According to GGA-PBEsol, the neutral calcium vacancy (10-fold site) in anti-K2NiF4-type Ca4Bi2O (35 atoms per supercell) has a calculated widest gap near the Fermi level of 0.820 eV and a calculated gap between filled and empty levels of 0.000 eV.

At the HISS level, S2 Te5 Zn7 in R3m shows a calculated widest gap near the Fermi level of 1.686 eV, a calculated gap between filled and empty levels of 1.686 eV, a shear modulus (Hill average) of 28.38 GPa, a Young's modulus (Hill average) of 73.07 GPa, an elastic constant C11 of 99.51 GPa and an elastic constant C12 of 37.61 GPa.

According to r²SCAN, Cu1 H2 K1 in I-42d has a calculated widest gap near the Fermi level of 2.663 eV and a calculated gap between filled and empty levels of 2.663 eV.

At the rSCAN level, the neutral phosphorus vacancy (next to 3 Al and 1 In) in ordered In0.5Al0.5P0.5As0.5 in P1 (32 atoms per supercell) shows a calculated widest gap near the Fermi level of 0.507 eV and a calculated gap between filled and empty levels of 0.314 eV.

At the r²SCAN level, chalcopyrite silver thioaluminate shows a calculated widest gap near the Fermi level of 2.473 eV and a calculated gap between filled and empty levels of 2.473 eV. In experiments on it, the band gap is 3.13 eV (chalcopyrite).

At the DD-RSH-CAM level, an oxygen-for-nitrogen substitution (site 3 of 6) in Al2 B3 N6 Sc1 in Cm (with 8.33% oxygen) shows a calculated widest gap near the Fermi level of 1.786 eV, a calculated gap between filled and empty levels of 1.776 eV, a net spin moment of the cell of 1 μB and a largest spin moment on one atom of 0.130 μB.

According to r²SCAN+D3(BJ), a neutral antimony antisite on the iodine site in antimony sulphoiodide in C2/m (36 atoms per supercell) has a calculated widest gap near the Fermi level of 0.918 eV and a calculated gap between filled and empty levels of 0.918 eV. Experimentally, undoped SbSI (phase not stated) has an optical gap of 1.92 eV (optical absorption).

According to HSE, a silicon-for-sulfur substitution in platinous sulfide in P42/m (with 6.25% silicon) has a calculated widest gap near the Fermi level of 0.948 eV and a calculated gap between filled and empty levels of 0.948 eV. In experiments on PtS (tetragonal, B17, P42/mmc), the band gap is 0.64 eV (polycrystal, thermal gap, p-type).

At the LDA level, Pt substituting for Cu in CaScCuSe3 in Cmcm (1 in 6) shows a calculated widest gap near the Fermi level of 0.601 eV and a calculated gap between filled and empty levels of 0.000 eV.

At the B1WC level, Cs2 F5 O1 Sb1 in I4mm shows a calculated widest gap near the Fermi level of 4.981 eV and a calculated gap between filled and empty levels of 4.981 eV.

According to HSE, InAl5As6 in P-4m2 has a calculated widest gap near the Fermi level of 2.056 eV and a calculated gap between filled and empty levels of 2.056 eV.

At the HSE level, V substituting for Nb in TaNbO5 in C2/m (1 in 4) shows a calculated widest gap near the Fermi level of 2.780 eV and a calculated gap between filled and empty levels of 2.780 eV.

At the GGA-PBEsol level, a manganese-for-titanium substitution in O6 Pb1 Sn1 Ti2 in Amm2 (1 of 8 replaced) (remark: doubtful: it relaxed to a cell whose proportions differ from the given one's by over 8%) shows a calculated widest gap near the Fermi level of 0.675 eV and a calculated gap between filled and empty levels of 0.675 eV.

According to HSE, a neutral W vacancy (12-fold site) in a sheet of WSTe (36-atom cell) has a calculated widest gap near the Fermi level of 0.638 eV and a calculated gap between filled and empty levels of 0.638 eV.

According to PBE0, a phosphorus-for-arsenic substitution in chalcopyrite cadmium germanium diarsenide (1 of 16 replaced) has a calculated widest gap near the Fermi level of 1.094 eV and a calculated gap between filled and empty levels of 1.094 eV. In the lab, undoped CdGeAs2 (I-42d) shows a band gap of 0.57 eV.

According to HSE, an antimony-for-tellurium substitution (next to 4 Cd) in Cd5 Mg1 Te6 in P2 (1 of 12 replaced) has a calculated widest gap near the Fermi level of 1.478 eV and a calculated gap between filled and empty levels of 0.000 eV.